{"compound": "Hf2AsTe2", "space_group": "R-3m", "method": "PBEsol", "cell volume per atom [Å³ per atom]": 24.8}
{"compound": "potassium ruthenium oxide K4RuO4", "space_group": "I4/m, No. 87", "method": "r2SCAN+rVV10", "remark": "the magnetic order is undecided", "net spin moment [Bohr magnetons per atom]": 0.22}
{"compound": "SrGa2S4", "space_group": "Cccm", "method": "a photodiode's simulation (drift-diffusion, with HSE06's gap and AMSET on r2SCAN's bands)", "photodiode cut-off frequency [GHz]": 6.47, "bandwidth-efficiency product [GHz]": 6.47, "saturation photocurrent density [A/cm²]": 545.0, "QE at 213 nm [%]": 100}
{"compound": "Hf3Nb2Ga3", "space_group": "P63/mcm", "expt.": "volume 18.30 Å³/atom (diffraction)", "method": "r²SCAN", "cell volume per atom [Å³ per atom]": 18.4}
{"compound": "ZrGe2O6", "space_group": "P-31m, No. 162", "method": "HSE06", "calculated Eg (direct) [eV]": 5.54}
{"compound": "chromium molybdenum oxide CrMoO4", "space_group": "C2/m, No. 12", "method": "r2SCAN+U", "cell volume per atom [Å³ per atom]": 12.5}
{"compound": "SeF4", "space_group": "P212121, No. 19", "method": "r2SCAN+D4", "frequency of the highest optical mode at q = 0 neglecting LO–TO splitting [cm⁻¹]": 724, "wavenumber of the most intense Raman band [cm⁻¹]": 720, "strongest-peak-to-total Raman area ratio A_peak/A_total [%]": 22}
{"compound": "zirconium silicide Zr3Si2", "space_group": "P4/mbm, No. 127", "method": "r²SCAN", "ratio of the second-largest to the largest principal plasma energy": 0.87, "α_sol (flat surface) [%]": 47, "−Re(ε)/Im(ε) at a wavelength of 1550 nm": 0.27, "1550 nm reflectivity [%]": 66, "polarization contrast in reflectance at 1550 nm [points]": 1}
{"compound": "magnesium zinc telluride Mg3ZnTe4", "space_group": "I-42m, No. 121", "system": "temperature: 300", "method": "Boltzmann equation in r2SCAN", "directionally averaged lattice thermal conductivity κL at 300 K from the r2SCAN phonon BTE [W/(m K)]": 12.06, "minimum over directions of the r2SCAN lattice thermal conductivity (LTC) at 300 K [W/(m K)]": 11.9, "lattice thermal conductivity anisotropy ratio κ_max/κ_min at 300 K (BTE, r2SCAN)": 1.02, "mean phonon Γ/ω at 300 K (r2SCAN BTE) [%]": 0.90, "coherence fraction κC/(κP + κC) at 300 K from r2SCAN BTE calculations [%]": 0.73}
{"compound": "gallium selenide Ga2Se3", "space_group": "I41md, No. 109", "expt.": "Ga2Se3 (F-43m): refractive index 2.7 (Wemple-DiDomenico fit to the index from reflectance below the gap)", "method": "r2SCANh, of the electrons alone, at long wavelengths", "refractive index anisotropy (Δn)": 0.060, "refractive index n": 2.290}
{"compound": "BaRhSn", "space_group": "Pnma", "method": "r²SCAN", "net spin moment [Bohr magnetons per atom]": 0.00}
{"compound": "lithium zirconium oxide Li2Zr12O25", "space_group": "P1, No. 1", "method": "HSE06", "net spin moment [Bohr magnetons per atom]": 0.00}